| Formula | Symmetry | System | Method | Remark | Result | observed |
|---|---|---|---|---|---|---|
| Hf₄SnS₅Se₅ | P3m1, no. 156 | - | rVV10 | - | enthalpy of formation -1.26 eV atom⁻¹ | - |
| EuSrTi₂O₆ (europium strontium titanium oxide) | I-42m, no. 121 | +1.5% (001) biaxial strain, out-of-plane dimension fixed | MACE-MPA-0 (machine-learned potential) | - | energy relative to the unstrained structure 6.422 meV atom⁻¹; average in-plane stress (tensile positive) 5.425 GPa | - |
| Rb₂Sn₂O₃ (rubidium tin oxide) | R-3m, no. 166 | shear strain of +2.4% between the [1-100] and [0001] directions | optB88-vdW | - | theoretical energy band gap 1.17 eV | - |
| ordered SrAu₅Al₀.₅Ga₀.₅ | P-4m2, no. 115 | - | r²SCAN | doubtful: it includes the strain energy of another functional's geometry | enthalpy of formation -0.48 eV atom⁻¹ | - |
| MoPdSe₄ (molybdenum palladium selenide) | P2₁/c, no. 14 | - | LAK | - | theoretical energy band gap 0.00 eV | - |
| intermetallic CoNi₅ | P4/mmm, no. 123 | - | GGA-PBEsol | - | volume per atom 10.4 A^3/atom | - |
| MgAg₂F₈ (magnesium silver fluoride) | I422, no. 97 | in the unit cell of MgCu₂F₈ | HSE | - | threshold energy for strong absorption (10 per micrometer) 3.813 eV; reflectance (589 nm) 8.139 %; refractive index n (λ = 589 nm) 1.798; extinction coefficient at 589 nm 0.000; refractive index n (λ = 193 nm) 1.345; extinction coefficient at 193 nm 1.251 | - |
| Co₂Si₃ (cobalt silicide) | P-3m1, no. 164 | - | r²SCAN | - | DOS within ~0.2 eV of EF 0.299 states/eV per atom | - |
| Ti₃Pt₂NiSi₃ (titanium platinum nickel silicide) | P3m1, no. 156 | - | r²SCAN | - | Debye temperature from elastic wave velocities 428.6 K | - |
| intermetallic FeIr₆Cu | P4/mmm, no. 123 | [110] axis strained uniaxially by -3.6% | HSE | - | total magnetic moment per atom 0.75 Bohr magnetons per atom | - |
| InBiS (indium bismuth sulfide) | C2/m, no. 12 | - | r²SCAN+D3(BJ) | - | me* 0.14 m₀ | - |
| Ba₂CaTaSe₆ (barium calcium tantalum selenide) | C2/m, no. 12 | - | WC | - | DOS within ~0.2 eV of EF 0.525 states/eV per atom | - |
| ordered GaTe₀.₅Se₀.₅ | P3m1, no. 156 | - | GW (G0W0 from HSE06) | - | theoretical energy band gap 1.66 eV | GaTe0.5Se0.5 (alloy, monoclinic, C2/m): band gap 1.8 eV (nanostructure, photoluminescence) |
| intermetallic Mn₂Fe₄CoNi₅ | Pmm2, no. 25 | [010] axis strained uniaxially by -1% | GGA-PBEsol | - | total magnetic moment per atom 1.23 Bohr magnetons per atom | - |
| intermetallic Ta₂W₃Ru₄ | P-3m1, no. 164 | - | GGA-PBEsol | - | DOS within ~0.2 eV of EF 1.137 states/eV per atom | - |
| In₃Se₂S | P3m1, no. 156 | - | HSE06+D3(BJ) | - | volume per atom 27.1 A^3/atom | - |